{"compound": "lithium silver oxide LiAgO", "space_group": "I4/mmm", "method": "r2SCAN, at 300 K with vibrations", "equilibrium volume at room temperature (r2SCAN + phonons) [A^3/atom]": 13.45}
{"compound": "palladium arsenide Pd2As", "space_group": "Cmc2_1", "method": "r2SCAN, at 300 K with vibrations", "equilibrium volume at room temperature (r2SCAN + phonons) [A^3/atom]": 15.75, "experiment": "volume 14.98 Å³/atom (diffraction)"}
{"compound": "intermetallic FeCo4Al3", "space_group": "Im-3m", "method": "r2SCAN, at 300 K with vibrations", "equilibrium volume at room temperature (r2SCAN + phonons) [A^3/atom]": 11.41}
{"compound": "antiperovskite Ce3AlN", "space_group": "Pm-3m", "method": "r2SCAN, at 300 K with vibrations", "equilibrium volume at room temperature (r2SCAN + phonons) [A^3/atom]": 24.23}
{"compound": "cobalt nickel silicide CoNi3Si8", "space_group": "Pm-3m", "method": "r2SCAN, at 300 K with vibrations", "equilibrium volume at room temperature (r2SCAN + phonons) [A^3/atom]": 12.92}
{"compound": "Li4PbO4", "space_group": "Cmcm", "method": "r2SCAN, at 300 K with vibrations", "equilibrium volume at room temperature (r2SCAN + phonons) [A^3/atom]": 11.13, "experiment": "volume 10.99 Å³/atom (diffraction)"}
{"compound": "Fe3GaGe2", "space_group": "P6/mmm", "method": "r2SCAN, at 300 K with vibrations", "equilibrium volume at room temperature (r2SCAN + phonons) [A^3/atom]": 14.71}
{"compound": "Al2Si2O7", "space_group": "C2/c", "method": "r2SCAN, at 300 K with vibrations", "equilibrium volume at room temperature (r2SCAN + phonons) [A^3/atom]": 10.60}